Cs4 K2 Rb2 S3 Se1 (space group Fmm2); AM05 (remark: doubtful: it includes the strain energy of another functional's geometry); ΔEf -0.97 eV per atom
VPd7 (space group I4/mmm), +1% uniaxial strain along [110]; GFN1-xTB (tight binding); lowest zone-center optical phonon frequency (negative if imaginary) 85.41 cm-1
β-gallium oxide (space group C2/m), (010)-plane biaxial strain: -1.5%; PBEsol; atomic volume 10.4 A^3/atom [experiment: unstrained Ga2O3 (C2/m): volume = 10.44 Å³/atom (273 K, diffraction)]
CaZnAsH (space group R-3m); r2SCAN; reciprocal of the direction-averaged inverse hole effective mass 0.243 m0